Computed values

[PBEsol] Mg2ZnO3 (space group Immm), (010) surface, 6.3 Å film: computed minimum direct band gap = 2.417 eV
[HSE06] FeSi-type ruthenium monosilicide (remark: doubtful: the step to a band edge, which was taken from another method's bands, may not hold here): computed minimum direct band gap = 0.815 eV; vs lab value: band gap = 0.26 eV (electrical transport)
[HSE06@PBE] BaS2 (space group Cmmm): computed minimum direct band gap = 2.608 eV
[PBEsol] KMgSb (space group P63mc), (10-10) surface, 8.3 Å film: computed minimum direct band gap = 0.770 eV
[LDA] clinoenstatite-type magnesium metagermanate, (001) surface, 10.2 Å slab: computed minimum direct band gap = 2.468 eV; vs lab value: bulk MgGeO3 (Pbca): optical gap = 5.68 eV (polycrystal, 295 K, diffuse reflectance)
[HSE06] wurtzite aluminum nitride, (10-10) surface, 10.8 Å slab: computed minimum direct band gap = 3.901 eV; vs lab value: bulk AlN (2H, P63mc): band gap = 6.2 eV (direct)
[HSE06@PBE] Hg2GeO4 (space group Fddd), freestanding sheet, 1L: computed minimum direct band gap = 4.347 eV
[r²SCAN+D3(BJ)-ATM] Hf2ZrSe6 (hafnium zirconium selenide) (space group P-31m), freestanding sheet, 1L: computed minimum direct band gap = 1.651 eV
[HSE06] Cs2SnBrCl5 (space group I4mm), (100) surface, 14.8 Å slab: computed minimum direct band gap = 3.645 eV
[HSEsol] HgZnTe2 (mercury zinc telluride) (space group R3m), (11-20) surface, 4.4 Å slab: computed minimum direct band gap = 2.465 eV
[PBE+D3] B1 rubidium chloride: computed minimum direct band gap = 5.057 eV; vs lab value: band gap = 8.5 eV (NaCl structure)
[HSE06@PBE] calcium chloride (space group Fm-3m): computed minimum direct band gap = 6.389 eV; vs lab value: CaCl2 (Pnnm): band gap = 10.5 eV (single crystal, XPS and quantum yield)
[PBEsol] In2AlP2Sb (space group Imm2), (010) surface, 10.6 Å slab: computed minimum direct band gap = 0.613 eV
[HSE06@PBE] M'-yttrium tantalate, (010) surface, 16.6 Å slab: computed minimum direct band gap = 6.112 eV; vs lab value: bulk YTaO4 (C2/c): band gap = 5.0 eV (transmittance)
[HSE06@PBE] SnGeSSe (space group Pmc2_1), freestanding sheet, 2-layer: computed minimum direct band gap = 1.867 eV
[HSE06@PBE] Na2MgCl4 (sodium magnesium chloride) (space group Pbam): computed minimum direct band gap = 6.411 eV